Computed values

Crystal, Symmetry, Method, Result, experiment
face-centered cubic Pd, -, PBE+D3, unit-cell parameter a 3.890 Å, a = 3.89 Å (cubic)
ScCl₃, "R3̄, no. 148", r2SCAN meta-GGA, unit-cell parameter a 6.414 Å; c-axis lattice parameter 18.350 Å, "a = 6.39, c = 17.82 Å (DO5)"
monoclinic SrAl₂O₄, -, BEEF-vdW, unit-cell parameter a 5.233 Å; length of lattice vector b 8.951 Å; c-axis lattice parameter 8.563 Å; β angle 93.53 deg, "a = 8.444, b = 8.822, c = 5.16 Å (298 K, powder diffraction, on the paper's own axes)"
Heusler Co₂FeGe, -, HSE06+D3, unit-cell parameter a 5.648 Å, a = 5.743 Å (powder X-ray diffraction)
enargite-type Cu₃PS₄, -, optB86b-vdW, unit-cell parameter a 7.238 Å; length of lattice vector b 6.306 Å; c-axis lattice parameter 6.061 Å, "a = 7.282, b = 6.339, c = 6.075 Å (diffraction, on the paper's own axes)"
rhombohedral GaF₃, -, B3LYP, unit-cell parameter a 5.149 Å; c-axis lattice parameter 13.142 Å, "a = 5, c = 12.97 Å (VF3 type)"
La₅Si₃, "I4/mcm, no. 140", BEEF-vdW, unit-cell parameter a 8.018 Å; c-axis lattice parameter 13.930 Å, a = 7.95 Å
Li₄GeS₄, "Pnma, no. 62", rev-vdW-DF2, unit-cell parameter a 14.040 Å; length of lattice vector b 7.722 Å; c-axis lattice parameter 6.154 Å, "a = 14.034, b = 7.755, c = 6.15 Å (diffraction, on the paper's own axes)"
η-TiNi₃, -, HSE06+D3, unit-cell parameter a 4.959 Å; c-axis lattice parameter 8.118 Å, "a = 5.109, c = 8.299 Å (η (hexagonal))"
CaFe₄Sb₁₂ skutterudite, -, RPBE, unit-cell parameter a 9.276 Å, a = 9.162 Å (filled skutterudite)
zinc-blende InSb, -, r2SCAN meta-GGA, unit-cell parameter a 6.556 Å, a = 6.48 Å (300 K)
fcc Ca, Fm-3m, BLYP, unit-cell parameter a 5.539 Å, "a = 5.56 Å (fcc, X-ray diffraction)"
Ba3InS4Cl, I4/mcm, r²SCANh, unit-cell parameter a 8.402 Å; c-axis lattice parameter 14.472 Å, "a = 8.361, c = 14.381 Å (296 K, diffraction)"
cubic EuTiO₃, -, HSE06+D3, unit-cell parameter a 3.860 Å, "a = 3.897 Å (perovskite, cubic or pseudocubic cell)"
MnPSe3, R-3, vdW-DF-cx, unit-cell parameter a 6.310 Å; c-axis lattice parameter 19.616 Å, "a = 6.387, c = 19.996 Å (rhombohedral layered van der Waals, hexagonal setting, diffraction)"
orthorhombic SrHfO₃, "Pnma, no. 62", vdW-DF2, unit-cell parameter a 5.924 Å; length of lattice vector b 8.334 Å; c-axis lattice parameter 5.882 Å, "a = 4.069 Å (perovskite, pseudocubic one-formula cell, on the paper's own axes)"